Computed values

YNbO4 (P2/c), +0.75% biaxial strain in the (010) plane | GGA-PBE | lattice constant a 5.174 Å | lattice constant b 5.447 Å | lattice constant c 5.382 Å | density 5.411 g/cm³ | mean distance to the nearest neighbour 1.985 Å | shortest distance from O to its first shell of neighbours 1.869 Å; vs measured: unstrained YNbO4 (C2/c): density = 5.52 g/cm³
BeZnSTe (Cm), +0.8% biaxial strain in the (001) plane | r²SCAN | lattice constant a 12.79 Å | lattice constant b 3.934 Å | lattice constant c 6.793 Å | density 4.622 g/cm³ | mean distance to the nearest neighbour 2.276 Å | shortest distance from S to its first shell of neighbours 2.132 Å
Ba2H3NO6 (P-62m, no. 189), -1% [0001] uniaxial strain | GGA-PBEsol | lattice constant a 6.909 Å | lattice constant c 3.720 Å | density 4.187 g/cm³ | mean distance to the nearest neighbour 1.369 Å | shortest distance from Ba to its first shell of neighbours 2.750 Å | longest distance from Ba to its first shell of neighbours 3.037 Å; vs measured: unstrained Ba2H3NO6 (P-62m): a = 6.907, c = 3.803 Å (single crystal, single-crystal X-ray diffraction)
NaAlNBr (R3m, no. 160), at 2 GPa | GGA-PBEsol | lattice constant a 3.774 Å | lattice constant c 20.65 Å | density 2.813 g/cm³ | mean distance to the nearest neighbour 2.082 Å | shortest distance from N to its first shell of neighbours 1.689 Å | longest distance from N to its first shell of neighbours 1.689 Å
CoBi2GeO6 (R3, no. 146), (0001)-plane biaxial strain: -2.25% | DFT-LDA | lattice constant a 5.369 Å | lattice constant c 13.60 Å | density 9.474 g/cm³ | mean distance to the nearest neighbour 1.986 Å | shortest distance from Ge to its first shell of neighbours 1.858 Å | longest distance from Ge to its first shell of neighbours 1.932 Å
C54-titanium disilicide, at 1.5 GPa | r²SCAN | lattice constant a 4.767 Å | lattice constant b 8.205 Å | lattice constant c 8.497 Å | density 4.159 g/cm³ | mean distance to the nearest neighbour 2.521 Å | shortest distance from Si to its first shell of neighbours 2.513 Å; vs measured: TiSi2 (Fddd): a = 4.8, b = 8.27, c = 8.55 Å (quoted from Rosenkranz and Frommeyer, on the paper's own axes); TiSi2 (Fddd) at ambient pressure: density = 4 g/cm³ (300 K)
pyrite-type zinc diselenide | GGA-PBEsol | lattice constant a 6.243 Å | density 6.096 g/cm³ | mean distance to the nearest neighbour 2.460 Å | shortest distance from Zn to its first shell of neighbours 2.621 Å | longest distance from Zn to its first shell of neighbours 2.621 Å; vs measured: a = 6.29 Å (pyrite, synthesized under high pressure)
WAsBr (P-6m2, no. 187) | rev-vdW-DF2 | lattice constant a 3.148 Å | lattice constant c 13.88 Å | density 9.447 g/cm³ | mean distance to the nearest neighbour 2.640 Å | shortest distance from W to its first shell of neighbours 2.611 Å | longest distance from W to its first shell of neighbours 2.669 Å
ordered ZrCoP0.5Sb0.5 (R3m, no. 160) | GGA-PBE | lattice constant a 4.170 Å | lattice constant c 20.56 Å | density 7.290 g/cm³ | mean distance to the nearest neighbour 2.464 Å | shortest distance from Sb to its first shell of neighbours 2.593 Å | longest distance from Sb to its first shell of neighbours 2.628 Å
ordered Zr0.5Ti0.5SnS4 (P2/m, no. 10) | PBE+D3(BJ) | lattice constant a 6.324 Å | lattice constant b 3.583 Å | lattice constant c 11.27 Å | density 4.118 g/cm³ | mean distance to the nearest neighbour 2.511 Å | β of the conventional cell 91.59 °
Hf4N3 (I4/mmm, no. 139), (001)-plane biaxial strain: +1% | r²SCAN | lattice constant a 4.561 Å | lattice constant c 9.026 Å | density 13.37 g/cm³ | mean distance to the nearest neighbour 2.220 Å | shortest distance from Hf to its first shell of neighbours 2.171 Å | longest distance from Hf to its first shell of neighbours 2.282 Å
ordered LiTa0.5Nb0.5O3 (R-3, no. 148), (0001)-plane biaxial strain: +3% | GGA-PBE | lattice constant a 5.367 Å | lattice constant c 13.58 Å | density 5.646 g/cm³ | mean distance to the nearest neighbour 2.026 Å | shortest distance from Ta to its first shell of neighbours 2.008 Å | longest distance from Ta to its first shell of neighbours 2.008 Å
Si4Ge3C (P-43m), +2% uniaxial strain along [111] | GGA-PBE | lattice constant a 5.309 Å | density 3.800 g/cm³ | mean distance to the nearest neighbour 2.170 Å | shortest distance from Si to its first shell of neighbours 2.034 Å | longest distance from Si to its first shell of neighbours 2.062 Å | mean transverse strain -0.315 %
molysite (FeCl3) (R-3) | rVV10 | lattice constant a 6.119 Å | lattice constant c 16.91 Å | density 2.947 g/cm³ | mean distance to the nearest neighbour 2.350 Å; vs measured: a = 6.06 Å (FeCl3 type), density = 2.898 g/cm³ (298 K)
Ruddlesden–Popper Sr3Ti2O7 (I4/mmm, no. 139), (001)-plane biaxial strain: -2% | GGA-PBE | lattice constant a 3.856 Å | lattice constant c 20.77 Å | density 5.061 g/cm³ | mean distance to the nearest neighbour 2.112 Å | shortest distance from O to its first shell of neighbours 1.928 Å | longest distance from O to its first shell of neighbours 2.027 Å; vs measured: unstrained Sr3Ti2O7 (Ruddlesden-Popper n=2, I4/mmm): a = 3.899, c = 20.308 Å
PdNi3Ge4 (Pm), -1.6% biaxial strain in the (010) plane | GGA-PBEsol | lattice constant a 5.371 Å | lattice constant b 3.522 Å | lattice constant c 5.773 Å | density 8.714 g/cm³ | mean distance to the nearest neighbour 2.356 Å | shortest distance from Ni to its first shell of neighbours 2.291 Å
Ta2O5 (Cmmm), +3% uniaxial strain along [100] | GGA-PBE | lattice constant a 3.987 Å | lattice constant b 12.95 Å | lattice constant c 3.886 Å | density 7.312 g/cm³ | mean distance to the nearest neighbour 1.961 Å | shortest distance from Ta to its first shell of neighbours 1.916 Å; vs measured: unstrained Ta2O5 (phase not stated): density = 8.2 g/cm³ (given as specific gravity)
ordered Ta0.5Nb0.5O2 (Cmmm, no. 65) | GGA-PBEsol | lattice constant a 6.971 Å | lattice constant b 6.978 Å | lattice constant c 2.878 Å | density 8.013 g/cm³ | mean distance to the nearest neighbour 2.013 Å
HfPtSi2 (Pmn21), -1.2% biaxial strain in the (001) plane | GGA-PBE | lattice constant a 4.054 Å | lattice constant b 5.701 Å | lattice constant c 5.365 Å | density 11.51 g/cm³ | mean distance to the nearest neighbour 2.573 Å | shortest distance from Pt to its first shell of neighbours 2.512 Å
ordered Ge0.5Si1.5C3 (R3m, no. 160) | rev-vdW-DF2 | lattice constant a 2.816 Å | lattice constant c 44.40 Å | density 3.740 g/cm³ | mean distance to the nearest neighbour 1.745 Å
Hf2SnSe6 (Immm), at 1 GPa | GGA-PBE | lattice constant a 4.859 Å | lattice constant b 6.782 Å | lattice constant c 13.22 Å | density 7.237 g/cm³ | mean distance to the nearest neighbour 2.783 Å | shortest distance from Se to its first shell of neighbours 2.710 Å
CoFe (C2/m, no. 12) | GGA-PBE | lattice constant a 9.018 Å | lattice constant b 2.827 Å | lattice constant c 8.071 Å | density 8.319 g/cm³ | mean distance to the nearest neighbour 2.443 Å | β of the conventional cell 117.0 °; vs measured: CoFe (phase not stated): density = 8.3 g/cm³ (Permendur, nominal 50% Co)
AgInClBr (Amm2, no. 38) | rev-vdW-DF2 | lattice constant a 3.947 Å | lattice constant b 4.090 Å | lattice constant c 13.76 Å | density 5.053 g/cm³ | mean distance to the nearest neighbour 2.786 Å | shortest distance from Ag to its first shell of neighbours 2.616 Å
HgZnSe2 (R3m), +1.6% biaxial strain in the (11-20) plane | GGA-PBE | lattice constant a 4.265 Å | lattice constant c 21.24 Å | density 6.411 g/cm³ | mean distance to the nearest neighbour 2.555 Å | shortest distance from Hg to its first shell of neighbours 2.687 Å | longest distance from Hg to its first shell of neighbours 2.703 Å